{"formula": "SnGeO₄", "sg": "Cmmm", "xc": "AM05", "calculated band gap [eV]": 0.33}
{"formula": "TiTaGe₂", "sg": "P4/mmm", "xc": "r²SCAN", "volume [Å³/atom]": 16.2}
{"formula": "In₆P₅As", "sg": "Cm", "xc": "GFN1-xTB (tight binding)", "volume [Å³/atom]": 26.8}
{"formula": "LaB3O6", "sg": "C2/c", "case": "+1.2% biaxial strain in the (001) plane", "xc": "HSE06@PBE", "calculated smallest direct gap [eV]": 7.962}
{"formula": "wurtzite indium nitride", "xc": "PET-OMat-S+D3(BJ) (machine-learned potential)", "volume [Å³/atom]": 15.8, "experiment": "volume = 15.39 Å³/atom (diffraction)"}
{"formula": "trimanganese tetraoxide", "sg": "Fdd2", "case": "uniaxial [001] strain of -2.4%", "xc": "PET-OMat-S (machine-learned potential)", "remark": "doubtful", "volume [Å³/atom]": 11.9, "experiment": "unstrained Mn3O4 (I41/amd): volume = 11.21 Å³/atom (diffraction)"}
{"formula": "ZrTiO4", "sg": "Cmmm", "case": "+0.75% shear strain between [100] and [001]", "xc": "rigid-ion Morse (force field)", "energy relative to the unstrained cell [meV/atom]": 0.416, "shear stress [GPa]": 1.533}
{"formula": "K₂CoP₂O₇", "sg": "P4̄2₁m", "xc": "r²SCAN", "largest spin moment on one atom [μB]": 2.690}
{"formula": "NiPdGe₂", "sg": "P2₁/m", "xc": "GGA-PBE", "energy of formation [eV/atom]": -0.36}
{"formula": "ZrTaTi2Ge2Si6", "sg": "C2", "xc": "PET-OMat-S (machine-learned potential)", "bulk modulus [GPa]": 135}
{"formula": "CuAu-I ordered InGaAs₂", "xc": "GGA-PBE", "volume [Å³/atom]": 26.6}
{"formula": "Pb4SnSe5", "sg": "I4/mmm", "xc": "PET-OMAD-S (machine-learned potential)", "elastic constant C44 [GPa]": 9.74}